{"compound": "cubic perovskite O3SiSr", "system": "erbium dopant on a strontium site (Er_Sr), x_Er = 12.5%", "method": "DFT-r2SCAN", "remark": "doubtful", "theoretical widest band gap in the vicinity of the Fermi level [eV]": 1.452}
{"compound": "CoIr7", "space_group": "No. 225", "system": "palladium dopant on a cobalt site (Pd_Co), sublattice concentration 1/4", "method": "DFT-r2SCAN", "a-axis lattice constant [Å]": 7.655, "average nearest-neighbor distance at the 12-coordinate dopant site [Å]": 2.741, "per-atom volume change ΔV/V_0 [%]": 0.553}
{"compound": "AlInN3Sc", "space_group": "No. 10", "system": "neutral indium vacancy (V_In) (site 2 of 2), 48-atom host supercell", "method": "DFT-PBEsol", "remark": "doubtful: the moment doesn't fit the electron count, so bands are partly filled on this k-mesh", "total spin magnetic moment of the cell [Bohr magnetons]": 0.579, "maximum spin magnetic moment on a single atom [Bohr magnetons]": 0.052}
{"compound": "CuAu-type IrNb", "system": "rhodium dopant on a niobium site (Rh_Nb), x_Rh = 25%", "method": "DFT-HSE06", "D(E) averaged from about 0.4 eV below to about 0.4 eV above E_F [states/eV per atom]": 0.407}
{"compound": "NbW4S8Se2", "space_group": "Cm", "method": "r2SCAN+rVV10", "formation energy per atom [eV per atom]": -0.98}
{"compound": "P2YZr", "space_group": "No. 166", "method": "DFT-HSE06", "D(E) averaged from about 0.2 eV below to about 0.2 eV above E_F [states/eV per atom]": 0.327, "Fermi velocity averaged over the Fermi surface [10⁵ m/s]": 7.346}
{"compound": "Ag2Cl3Na(100) surface", "space_group": "No. 139", "system": "thickness t = 7.8 Å", "method": "HISS", "electron affinity [eV]": 3.03}
{"compound": "Cd2MgSTe2", "space_group": "No. 156", "method": "WC", "average electron effective mass [m₀]": 0.10}
{"compound": "Al5Fe3", "space_group": "No. 123", "method": "DFT-HSE06", "theoretical E_gap [eV]": 0.00}
{"compound": "Si8Ti3W", "space_group": "No. 21", "system": "neutral silicon vacancy (V_Si) (next to 5 Si, 3 Ti and 2 W), vs. pure elements, 24 atoms/cell", "method": "GAM", "defect formation energy [eV]": 5.15}
{"compound": "Gd2Au2Sn", "space_group": "P4/mbm", "system": "(100) surface, 3.9 Å film", "method": "HSE03", "theoretical E_gap [eV]": 0.00}
{"compound": "Ag3Au2", "system": "(100) thin film, thickness ~10 Å, Cd replacing the outermost Ag atoms", "method": "HSEsol", "remark": "doubtful", "D(E) averaged from about 0.2 eV below to about 0.2 eV above E_F [states/eV per atom]": 0.276}
{"compound": "Ba2Pd4Sb3Sn", "space_group": "No. 21", "system": "nickel dopant on a palladium site (Ni_Pd) (site 2 of 3), sublattice concentration 1/12", "method": "r2SCAN+rVV10", "substitution energy [eV]": 0.77}
{"compound": "AuCdKS2", "space_group": "No. 13", "system": "phosphorus dopant on a sulfur site (P_S), sublattice concentration 1/12", "method": "DFT-r2SCAN", "theoretical widest band gap in the vicinity of the Fermi level [eV]": 1.636, "theoretical energy separation between the highest filled and lowest empty states [eV]": 0.622}
{"compound": "ordered Mg0.5Hg0.5S", "space_group": "No. 122", "system": "arsenic dopant on a sulfur site (As_S), sublattice concentration 1/16", "method": "r2SCAN+rVV10", "remark": "doubtful", "total spin magnetic moment of the cell [Bohr magnetons]": 0.105, "maximum spin magnetic moment on a single atom [Bohr magnetons]": 0.039}
{"compound": "In6GaP7", "space_group": "P1", "system": "S substituting for P (site 2 of 4), 1 in 14", "method": "DFT-HSE06", "theoretical widest band gap in the vicinity of the Fermi level [eV]": 1.200, "theoretical energy separation between the highest filled and lowest empty states [eV]": 0.000}
{"compound": "NSc2Sn(11-20) surface", "space_group": "No. 194", "system": "thickness t = 8.2 Å", "method": "MS0", "D(E) averaged from about 0.2 eV below to about 0.2 eV above E_F [states/eV per atom]": 0.586}
{"compound": "ordered AgSnSi0.5Ge0.5Se4", "space_group": "No. 5", "method": "DFT-PBEsol", "D(E) averaged from about 0.4 eV below to about 0.4 eV above E_F [states/eV per atom]": 0.356}
{"compound": "Hf3ZrSe7Te", "space_group": "P3m1", "system": "Cl substituting for Se (site 5 of 7), 1 in 21", "method": "r2SCAN+D3(BJ)", "a-axis lattice constant [Å]": 3.760, "unit-cell parameter c [Å]": 25.16, "average nearest-neighbor distance at the 3-coordinate dopant site [Å]": 2.708, "per-atom volume change ΔV/V_0 [%]": -0.576}
{"compound": "Ba2Ga7Sn", "space_group": "No. 115", "system": "neutral gallium self-interstitial (Ga_i), vs. pure elements, 30 atoms/cell", "method": "MACE-MPA-0 (machine-learned potential)", "defect formation energy [eV]": 1.86}
{"compound": "IrLa(10-10) surface", "space_group": "No. 194", "system": "thickness t = 15.4 Å", "method": "DFT-r2SCAN", "surface energy γ [J m⁻²]": 1.00}
{"compound": "Cl4Cu2KTl(010) surface", "space_group": "No. 23", "system": "thickness t = 18.4 Å", "method": "DFT-HSE06", "E_vac − E_VBM [eV]": 6.79}
{"compound": "SrFe2PAs", "space_group": "I4mm", "system": "Ga substituting for As, 1 in 5", "method": "DFT-PBEsol", "D(E) averaged from about 0.4 eV below to about 0.4 eV above E_F [states/eV per atom]": 0.679}
{"compound": "chalcopyrite AgAlS2", "system": "palladium dopant on an aluminum site (Pd_Al), sublattice concentration 1/8", "method": "DFT-PBEsol", "remark": "doubtful: the moment doesn't fit the electron count, so bands are partly filled on this k-mesh", "theoretical widest band gap in the vicinity of the Fermi level [eV]": 1.040, "theoretical energy separation between the highest filled and lowest empty states [eV]": 0.000, "experiment": "undoped AgAlS2 (I-42d): band gap = 3.13 eV (single crystal, room-temperature gap)"}
{"compound": "HfO2", "space_group": "P42/nmc", "method": "M06-SX", "theoretical E_gap [eV]": 6.87, "experiment": "HfO2 (phase not stated): band gap = 5.5 eV (approximate)"}
{"compound": "KH3Cu2Se2O10", "space_group": "C2/m", "system": "neutral H vacancy (2-fold site), 36-atom cell", "method": "DFT-PBEsol", "maximum spin magnetic moment on a single atom [Bohr magnetons]": 0.454}
{"compound": "Y8CSe3S4", "space_group": "R-3m", "system": "neutral Y interstitial, 32-atom cell", "method": "MS-B86bl", "D(E) averaged from about 0.4 eV below to about 0.4 eV above E_F [states/eV per atom]": 0.393}
{"compound": "Ba3CrNbO9Ta", "space_group": "No. 156", "method": "DFT-HSE06", "remark": "doubtful: it includes the strain energy of another functional's geometry", "energy of mixing ΔE_mix (reference states: Ba3Ta2CrO9 and Ba3Nb2CrO9, both in space group P-3m1) [meV per atom]": -5.361}
{"compound": "FrLiHgSe2", "space_group": "I-4m2", "system": "(100) surface, 4.4 Å film", "method": "HSE03", "theoretical lowest direct bandgap [eV]": 2.319}
{"compound": "Al2Sn2Sr3(100) surface", "space_group": "No. 71", "system": "thickness t = 11.1 Å", "method": "DFT-HSE06", "electron work function [eV]": 3.65}
{"compound": "B4Ir4Y", "space_group": "No. 86", "system": "carbon dopant on a boron site (C_B), sublattice concentration 1/16", "method": "DFT-r2SCAN", "substitution energy [eV]": 2.28}
{"compound": "La2ScZn", "space_group": "P4mm", "system": "(110) surface, 10.0 Å film", "method": "DFT-PBEsol", "surface energy γ [J m⁻²]": 0.94}